DFT results

Q: What does HSE06@PBE give for HfO<sub>2</sub> (P-3m1)?
A: The theoretical band-gap energy is 6.30 eV.
As measured, HfO2 (phase not stated) has a band gap of 5.9 eV.

Q: What does WC give for a (111)-oriented surface of damiaoite (PtIn<sub>2</sub>) (14.9 Å thick film)?
A: The theoretical band-gap energy is 0.00 eV.

Task: estimate the HSE06+D3(BJ)-ATM result for LiLaTiO4 (P4/nmm).
Answer: theoretical band-gap energy 3.94 eV

Task: estimate the GW (G0W0@PBE) result for Hf<sub>2</sub>ZrTiO<sub>8</sub> (P2/m).
Answer: theoretical band-gap energy 3.96 eV

Q: What does HSE06@PBE give for KNa<sub>2</sub>AuO<sub>2</sub>(001) surface (Pnnm) (7.9 Å thick film)?
A: The theoretical band-gap energy is 2.55 eV.

Q: What does DFT-PBEsol give for ThNi<sub>2</sub>P<sub>2</sub>(100) surface (P4/nmm) (4.1 Å thick film)?
A: The theoretical band-gap energy is 0.00 eV.

Task: estimate the HSE06@PBE result for MgSn<sub>2</sub>O<sub>3</sub>(010) surface (P2<sub>1</sub>/m) (8.0 Å thick film).
Answer: theoretical band-gap energy 2.36 eV

Task: estimate the hybrid DFT (HSE06) result for SrCaZrTiO<sub>6</sub> (I-4).
Answer: theoretical band-gap energy 4.30 eV

Q: What does PBE0@PBE give for MgWO<sub>4</sub>(110) surface (I4<sub>1</sub>/amd) (4.8 Å thick film)?
A: The theoretical band-gap energy is 5.96 eV.
Experiment gives bulk MgWO4 (wolframite, P2/c) a band gap of 4.06 eV (direct, optical absorption).

Task: estimate the PBE+D3(BJ) result for Sn<sub>3</sub>GeS<sub>8</sub> (I-42m).
Answer: theoretical band-gap energy 0.91 eV

Task: estimate the DFT-PBE result for ScAl<sub>2</sub>P<sub>3</sub>(11-20) surface (P-6m2) (3.6 Å thick film).
Answer: theoretical band-gap energy 0.51 eV

Task: estimate the GW (G0W0@PBE) result for Ba<sub>2</sub>HfZrO<sub>6</sub> (P4/mmm).
Answer: theoretical band-gap energy 4.85 eV

Task: estimate the r2SCAN+rVV10 result for In (I-43d).
Answer: theoretical band-gap energy 0.00 eV
Experiment gives In (I4/mmm) a band gap of 0 eV (a metal, no gap).

Task: estimate the HSE03 result for antifluorite Li<sub>2</sub>S(111) surface (Fm-3m) (16.5 Å thick film).
Answer: theoretical band-gap energy 4.20 eV

Task: estimate the r2SCAN+D4 result for InGaS<sub>2</sub> (R3m).
Answer: theoretical band-gap energy 1.37 eV

Task: estimate the HSE06@PBE result for ZnTe.
Answer: theoretical band-gap energy 1.90 eV
In the lab, it shows a band gap of 2.3 eV (300 K).